DFT results

formula; symmetry; system; lab value; theory; remark; result
Co2NiMn; I4/mmm; -; -; PBE; -; formation energy 0.07 eV per atom
TlNiSb2; P-4m2; on the lattice of TlAlSb2; -; PBEsol; -; "C13 6.25 GPa; C33 12.49 GPa; C44 6.68 GPa; polycrystalline Poisson's ratio ν (Hill average) 0.249; longitudinal sound speed in the polycrystalline material 2.086 km s⁻¹; shear sound speed (polycrystalline) 1.207 km s⁻¹"
Nb3Rh; Pm-3n; -1.5% uniaxial strain along [110]; unstrained Nb3Rh (Pm-3n): volume 16.73 Å³/atom (diffraction); PET-OMAD-S (machine-learned potential); -; volume per atom 16.6 Å³/atom
Cu; Fm-3m; -; longitudinal speed of sound 4.7 km/s (polycrystal, 293 K), transverse speed of sound 2300 m/s (fcc), Debye temperature 347 K (compiled low-temperature limit); PBE; doubtful; "longitudinal sound speed in the polycrystalline material 4.895 km s⁻¹; shear sound speed (polycrystalline) 2.425 km s⁻¹; ΘD (elastic) 354.9 K"
Ga3AlN2P2; Cmm2; +2.4% biaxial strain in the (001) plane; -; PBEsol; -; volume per atom 15.5 Å³/atom
SnPtS4; P2/m; +0.5% biaxial strain in the (100) plane; -; PET-OMat-S+D3(BJ) (machine-learned potential); without LO-TO splitting; highest phonon wavenumber at q = 0 (without LO–TO splitting) 334 cm^-1
GeSe; -; freestanding sheet, +1.5% uniaxial strain along a shortest lattice vector; -; PBEsol; -; in-plane strain perpendicular to the loading direction -1.111 %
anatase-type SnO2; I41/amd; -3% uniaxial strain along [110], other dimensions held; -; PBEsol; -; "⟨dNN⟩ 2.036 Å; minimum first-shell distance around Sn 2.036 Å; largest Sn–ligand distance in the first coordination shell 2.082 Å"
δ3-MoN; -; -3% uniaxial strain along [0001]; unstrained MoN (hexagonal, ordered, P63mc): band gap 0 eV (a metal, no gap); r2SCAN+D3(BJ)-ATM; -; computed bandgap 0.00 eV
Ac2ZnSn; Fm-3m; -; -; r²SCAN; -; "DOS within ~0.2 eV of EF 0.777 states/eV per atom; average Fermi velocity 4.053 10⁵ m/s; Voigt–Reuss–Hill shear modulus 18.18 GPa; isotropic Young's modulus in the Voigt–Reuss–Hill (VRH) scheme 48.30 GPa; C11 61.38 GPa; C12 39.57 GPa"
ordered GaP0.5As0.5; P-4m2; -; -; PBEsol; -; volume per atom 21.3 Å³/atom
Al; R-3m; -; Al (Fm-3m): band gap 0 eV (a metal, no gap); rSCAN; -; computed bandgap 0.00 eV